Calculated properties

## Ir3In in Pm-3m, on the lattice of Pt3In
HSE06 results
remark: doubtful
mean Fermi velocity: 3.940 10⁵ m/s

## Ag1 Be1 Cu1 Ge1 Te4 in I-4, No. 82
r2SCAN+SOC results
density of states within about 0.4 eV of the Fermi level: 0.224 states/eV per atom
energy of mixing from BeCu2GeTe4 and BeAg2GeTe4 in the I-42m structure: 6.694 meV/atom

## H3 Li1 Mg1 in R3c, No. 161
MACE-MPA-0 (machine-learned potential) results
volume: 9.6 Å³/atom

## Ta2VMo2 in R-3m
r2SCAN+SOC results
formation energy: -0.09 eV/atom

## Al1 Ba1 In1 Se2 Te2 in Ama2, No. 40
r2SCAN results
static dielectric constant: 10.5

## Y6Pd2LiZn3 in I4mm
MACE-MPA-0 (machine-learned potential) results
bulk modulus: 58 GPa

## Al1 Ga1 Hg1 S3 Se1 in P1, No. 1
r2SCAN results
hole mass (harmonic mean over directions): 0.481 m_e

## ordered CdS0.2Se0.8 in I-4m2, No. 119
PET-MAD-S 1.6 (machine-learned potential) results
volume: 28.1 Å³/atom

## As2 S1 Te2 in R-3m, No. 166
r2SCAN+D3(BJ) results
volume: 25.4 Å³/atom

## InAlSTe in Pm, +1% biaxial strain in the (001) plane, other dimensions held
PBEsol results
static dielectric constant: 20.1

## La1 Na1 O6 Sn2 in R3, No. 146
r2SCAN results
remark: doubtful
hole mass (harmonic mean over directions): 1.718 m_e

## Al5 Ga1 N3 P3 in P3m1, No. 156
PBEsol results
shear modulus (Hill average): 57.68 GPa
Young's modulus (Hill average): 148.7 GPa
elastic constant C11: 190.4 GPa
elastic constant C12: 73.27 GPa
elastic constant C13: 75.05 GPa
elastic constant C33: 231.4 GPa

## B1 Mg3 N3 in P4/mmm, No. 123, +1.2% strain applied along the [110] axis
PBEsol results
volume: 10.7 Å³/atom
observed: unstrained B1 Mg3 N3 (P63/mmc): volume = 12.46 Å³/atom (diffraction)

## Li1 O4 P1 Zn1 in I-4, No. 82
PBEsol results
long-wavelength refractive index (mean over directions): 1.654
birefringence (extraordinary less ordinary index): 0.021

## H2 Mg2 O3 in P-3m1, No. 164, -2% strain applied along the [11-20] axis
HSE06+D3 results
remark: without LO-TO splitting
highest zone-center phonon frequency: 3990 cm-1

## Li2 Mg1 Si1 Te4 in I-42m, No. 121, +1% strain applied along the [100] axis
HSE06 results
calculated smallest direct gap: 2.272 eV

## Au1 In1 Ni2 in P4/mmm, No. 123
SCAN results
remark: doubtful
mean Fermi velocity: 3.251 10⁵ m/s

## SrCa2Zn3 in P4/mmm
PBEsol results
calculated band gap: 0.00 eV

## ordered Cd0.4Zn0.6Te in I-4m2, No. 119, under +1.2% shear between [100] and [001]
MACE-MPA-0 (machine-learned potential) results
energy relative to the unstrained cell: 0.323 meV/atom
shear stress: 0.265 GPa

## Ag3 Nb1 Se4 in P-43m, No. 215
r2SCAN results
formation energy: -0.50 eV/atom

## chalcopyrite MgSiAs2 in I-42d, No. 122
PET-OMAD-S (machine-learned potential) results
shear modulus (Hill average): 24.03 GPa
Young's modulus (Hill average): 63.58 GPa
elastic constant C11: 89.81 GPa
elastic constant C12: 44.77 GPa
elastic constant C13: 52.32 GPa
elastic constant C33: 65.38 GPa

## H1 Lu1 Te1 in P-6m2, No. 187
PBEsol results
elastic constant C33: 161.7 GPa
elastic constant C44: 74.73 GPa
Poisson's ratio (Hill average): 0.189
longitudinal speed of sound in a polycrystal: 4.136 km/s
transverse speed of sound in a polycrystal: 2.561 km/s
elastic Debye temperature: 323.6 K

## Cu1 Ga1 Ir1 Pd1 in F-43m, No. 216, ε_biax = -2% in the (001) plane
SOGGA results
remark: without LO-TO splitting
highest zone-center phonon frequency: 234 cm-1

## C1 N1 Ta2 V2 in Imm2, No. 44
BEEF-vdW results
density of states within about 0.2 eV of the Fermi level: 0.848 states/eV per atom